Computed values

When Li2CoMn3O8 (R-3m) (+3% uniaxial strain along [11-20], other dimensions held) is calculated with MACE-MPA-0 (machine-learned potential), the energy difference ΔE with respect to the unstrained lattice is 4.577 meV per atom and the uniaxial normal stress (compression negative) is 5.074 GPa.
We ran PBE on Zn7SeTe6 (R-3m, #166) (same cell size and shape as Cd7SeTe6) (remark: doubtful) and found that its DOS within ~0.4 eV of EF is 0.451 states/eV per atom.
We ran PBE on ordered Hf0.5Ti0.5O2 (Pmn21, #31) (strained +1.12% in shear between [001] and [010]) and found that its electron effective mass is 1.09 m₀.
As measured, unstrained InSe (hexagonal) has a hole mass of 0.5 m_e (in the basal plane). We ran PBE+D3(BJ) on β-indium monoselenide (P63/mmc, #194) (under biaxial strain of -4.5% in the (0001) plane, other dimensions fixed) and found that its directionally averaged hole effective mass (harmonic mean) is 0.365 m₀, its energy difference ΔE with respect to the unstrained lattice is 34.52 meV per atom and its average in-plane stress (σxx + σyy)/2 (tensile > 0) is -4.559 GPa.
We ran vdW-DF on BaCuP (P63/mmc, #194) (uniaxially strained by -0.5% along [0001]) and found that its atomic volume is 25 Å^3/atom.
Experimentally, LaTaO4 (Cmc21) at ambient pressure has a volume of 13.63 Å³/atom (diffraction). We ran PET-OMAD-S (machine-learned potential) on lanthanum tantalate (P-4m2, #115) (under 4 GPa pressure) and found that its atomic volume is 12 Å^3/atom.
When LaYAl2O6 (R32) (+1% biaxial strain in the (0001) plane) is calculated with HSE06@PBE, the calculated minimum direct band gap is 6.752 eV.
When a 2D sheet of SnSSe is calculated with PBE, the average in-plane Young's modulus Y2D is 60.24 N/m.
We ran PBEsol on CaPbO2 (Pmma, #51) and found that its E_f is -2.0 eV per atom.
When In3PAs2 (Pmm2, #25) is calculated with GFN1-xTB (tight binding), the atomic volume is 28 Å^3/atom.
We ran WC on Ba2GaNbO6 (Pmm2, #25) (remark: doubtful) and found that its directionally averaged hole effective mass (harmonic mean) is 1.361 m₀.
When CsHgIBr2 (P4/mmm, #123) is calculated with PBE, the E_f is -1.0 eV per atom.